First-principles data

Q: What does r2SCAN give for Cr4LaN4 (I4/m, tetragonal)?
A: The maximum integrated spin magnetization within an atomic sphere is 2.08 Bohr magnetons, the splitting between spin-up and spin-down bands averaged over the top 1 eV of filled states is 0.113 eV, the mean spin-splitting energy over the first 1 eV of the unoccupied bands is 0.15 eV, the maximum spin polarisation of the current is 16 % and the energy of the lowest competing magnetic order relative to the lowest altermagnetic order is 35 meV per magnetic atom.

Q: What does r2SCAN+rVV10 give for FrGdTe4 (P4/nbm)?
A: The maximum integrated spin magnetization within an atomic sphere is 7.07 Bohr magnetons.

Q: What does r2SCAN give for CoHfKS3 (P21/m, monoclinic)?
A: The maximum integrated spin magnetization within an atomic sphere is 1.71 Bohr magnetons.

Task: estimate the r2SCAN result for Mn3Nb2Sn (P63/mmc, hexagonal).
Answer: maximum integrated spin magnetization within an atomic sphere 3.21 Bohr magnetons

Task: estimate the r2SCAN result for MnCu5Ge2 (P4/mmm).
Answer: maximum integrated spin magnetization within an atomic sphere 3.66 Bohr magnetons

Q: What does r2SCAN give for Cr2Pt8V (Immm, orthorhombic)?
A: The maximum integrated spin magnetization within an atomic sphere is 2.99 Bohr magnetons.

Task: estimate the r2SCAN result for Ge3La2MnPd4 (P-4m2, tetragonal).
Answer: maximum integrated spin magnetization within an atomic sphere 4.05 Bohr magnetons

Q: What does r2SCAN give for Cu3Mo2O9 (P-1)?
A: The maximum integrated spin magnetization within an atomic sphere is 0.65 Bohr magnetons.
Measurements on Cu3Mo2O9 (monoclinic P2_1/m, P21/m) find an ordered moment of 0.74 μB (for Cu, 1.6 K, neutron powder diffraction).

Q: What does r2SCAN give for CoSb2Ti4 (I4/mcm, tetragonal)?
A: The maximum integrated spin magnetization within an atomic sphere is 0.35 Bohr magnetons.

Task: estimate the r2SCAN+rVV10 result for PuTe3Tl2 (C2/m, monoclinic).
Answer: maximum integrated spin magnetization within an atomic sphere 4.68 Bohr magnetons

Q: What does r2SCAN+U give for F9Ni2PbRb3 (P-3m1, trigonal)?
A: The maximum integrated spin magnetization within an atomic sphere is 1.74 Bohr magnetons.

Q: What does r2SCAN+U give for alpha-CrF6Li3?
A: The maximum integrated spin magnetization within an atomic sphere is 2.40 Bohr magnetons, the splitting between spin-up and spin-down bands averaged over the top 1 eV of filled states is 0.003 eV, the mean spin-splitting energy over the first 1 eV of the unoccupied bands is 0.003 eV and the energy of the lowest competing magnetic order relative to the lowest altermagnetic order is 0.0 meV per magnetic atom.

Task: estimate the r2SCAN result for Pt5V4Zn (P4/mmm, tetragonal).
Answer: maximum integrated spin magnetization within an atomic sphere 1.18 Bohr magnetons

Q: What does r2SCAN give for CoIr2NiTa2Zn2 (P-4m2, tetragonal)?
A: The maximum integrated spin magnetization within an atomic sphere is 1.58 Bohr magnetons.

Q: What does r2SCAN+U give for FeO6SrTe2 (C2/c, monoclinic)?
A: The maximum integrated spin magnetization within an atomic sphere is 3.38 Bohr magnetons.

Task: estimate the r2SCAN result for Eu3Ni4Ga4 (I-43m).
Answer: maximum integrated spin magnetization within an atomic sphere 6.77 Bohr magnetons

Q: What does r2SCAN give for AuFeZn (P4/nmm, tetragonal)?
A: The maximum integrated spin magnetization within an atomic sphere is 2.83 Bohr magnetons.

Task: estimate the r2SCAN result for VS (Cmcm).
Answer: maximum integrated spin magnetization within an atomic sphere 2.22 Bohr magnetons and energy of the lowest competing magnetic order relative to the lowest altermagnetic order -189 meV per magnetic atom

Task: estimate the r2SCAN result for Mn4TaW (P-3m1, trigonal).
Answer: maximum integrated spin magnetization within an atomic sphere 2.74 Bohr magnetons

Task: estimate the r2SCAN+U result for V6O11F (P1).
Answer: maximum integrated spin magnetization within an atomic sphere 1.40 Bohr magnetons

Task: estimate the r2SCAN result for AlCFeY2 (P4/mmm, tetragonal).
Answer: maximum integrated spin magnetization within an atomic sphere 2.04 Bohr magnetons

Task: estimate the r2SCAN result for CuO9P2Zn3 (C2/m, monoclinic).
Answer: maximum integrated spin magnetization within an atomic sphere 0.72 Bohr magnetons

Task: estimate the r2SCAN result for Mn4MoTi5 (P4/mmm, tetragonal).
Answer: maximum integrated spin magnetization within an atomic sphere 3.12 Bohr magnetons

Q: What does r2SCAN+U give for FMnO (Imma, orthorhombic)?
A: The maximum integrated spin magnetization within an atomic sphere is 3.29 Bohr magnetons.